Simulation summary

| Crystal | Space group | Method | Remark | Result | experiment |
|---|---|---|---|---|---|
| BaBePH | No. 156 | r²SCAN | - | strongest infrared line 1055 cm⁻¹; strength of the strongest infrared line 2216 km/mol per formula unit; strength per volume of all the infrared lines 80.64 km/mol per Å³; share of the strongest infrared line in the strength of all 39 %; highest vibration at Γ, without the longitudinal shift 1522 cm⁻¹ | - |
| ordered Cs0.2Rb0.8Cl | No. 12 | r2SCAN+rVV10 | - | calculated least direct gap 4.80 eV | - |
| Hf4Re3Co | No. 229 | r²SCAN | - | magnetic moment 0.00 μB/atom | - |
| AgBiP2Se6 | No. 148 | HSE | - | calculated least direct gap 2.08 eV | smallest direct gap 1.67 eV (at 20 K, by thermoreflectance, on a thin flake) |
| TlLaSiS4 | No. 11 | r2SCAN+rVV10 | - | magnetic moment 0.00 μB/atom | - |
| CoReO4Cl | No. 160 | r²SCAN | the magnetic order is undecided | magnetic moment 0.00 μB/atom | - |
| HgFe2S4 | No. 121 | r²SCAN | - | volume 22.1 Å³/atom | - |
| AlCrO3 | No. 155 | r2SCAN+rVV10 | - | density 4.68 g/cm³; energy above competing phases 23 meV/atom; cohesive energy 6.11 eV/atom | - |
| antimony pentafluoride | No. 194 | r2SCAN+rVV10 | - | formation energy -2.33 eV/atom | - |
| PtTcF8 | No. 5 | r²SCAN | - | magnetic moment 0.00 μB/atom | - |
| aluminium oxychloride | No. 137 | DD-r2SCANH | - | calculated band gap 8.53 eV | - |
| La4NiMn3O12 | No. 148 | r2SCAN+U | - | magnetic moment 0.65 μB/atom | - |
| YCuAl | No. 63 | r²SCAN | - | shear modulus 54 GPa; Young's modulus 134 GPa | - |
| LiNi2P2 | No. 139 | GGA-PBE | - | magnetic moment 0.00 μB/atom | - |
| norsethite barium magnesium carbonate | No. 167 | PBE0 | - | volume 12.3 Å³/atom | BaMg(CO3)2 (R32): volume 12.19 Å³/atom (diffraction) |
| ZnFe2O2F4 | No. 12 | r2SCAN+rVV10 | - | density 4.80 g/cm³; energy above competing phases 66 meV/atom; cohesive energy 4.54 eV/atom | - |